Calculated properties

Sc3TiSn2N2 (P3m1), -1.6% biaxial strain in the (0001) plane
functional: DFT-PBEsol
calculated E_gap: 0.00 eV

germanium(IV) selenide (I-42d), at 6 GPa
functional: r²SCANh
calculated E_gap: 1.70 eV
expt.: GeSe2 (amorphous) at ambient pressure: optical gap 2.2 eV (optical absorption)

BaZn2Si2O7 (Cmcm)
functional: SCAN0
calculated E_gap: 6.24 eV

Mg5Ag6Pb (Immm)
functional: DFT-HSE06
calculated E_gap: 0.00 eV

Sc3Sn (Pm-3m), on the lattice of Ti3Sn
functional: DFT (LDA)
calculated E_gap: 0.00 eV

HfZr2NiSi4 (Pm)
functional: DFT-r2SCAN
calculated E_gap: 0.00 eV

Al2Si2O7 (P21/m)
functional: DD-r²SCANH
calculated E_gap: 8.31 eV

Al5SeP4 (R-3m)
functional: DFT-PBEsol
calculated E_gap: 0.00 eV

Mn8Cr (I4/mmm), on the lattice of V8Cr
functional: DFT-PBEsol
remark: doubtful
calculated E_gap: 0.00 eV

YInI (P-3m1)
functional: rev-vdW-DF2
calculated E_gap: 0.00 eV

Sn8GePb7 (P-4), -0.8% biaxial strain in the (110) plane
functional: DFT-PBEsol
calculated E_gap: 0.00 eV

BaSrZr2O6 (Imm2)
functional: DFT-PBEsol
calculated E_gap: 3.49 eV

Ni4BGe (P4/mmm)
functional: M11-L
calculated E_gap: 0.00 eV

Cs2SnCl6 (I4/mmm), started as P21/c
functional: HSE06@PBE
calculated E_gap: 4.03 eV
expt.: Cs2SnCl6 (Fm-3m): optical gap 4.89 eV (powder, diffuse reflectance)

Co4STe3 (P4mm)
functional: DFT (LDA)
calculated E_gap: 0.00 eV

CoRh3As4S4 (R3)
functional: evGW@r²SCAN
calculated E_gap: 1.83 eV

tin(IV) oxide (P42/mnm), on the lattice of TiO2
functional: DFT (LDA)
calculated E_gap: 2.85 eV
expt.: unstrained SnO2 (tetragonal, P42/mnm): band gap 3.6 eV

HfCoGa2 (Cmcm)
functional: vdW-DF2
calculated E_gap: 0.00 eV

NbWNi2Rh2 (Imm2)
functional: DFT-PBEsol
calculated E_gap: 0.00 eV

BaAg2SnSe3Te (P1)
functional: ωB97X
calculated E_gap: 5.09 eV

BaCaBiBr (R-3m)
functional: rSCAN
calculated E_gap: 2.13 eV

Cu2CdGeS2Te2 (Fmm2), +1.5% uniaxial strain along [001], other dimensions held
functional: Hartree-Fock
calculated E_gap: 6.76 eV

Ni4SiGe (Pmn21)
functional: DFT (LDA)
calculated E_gap: 0.00 eV

TiMnFe4 (F-43m)
functional: AM05
calculated E_gap: 0.00 eV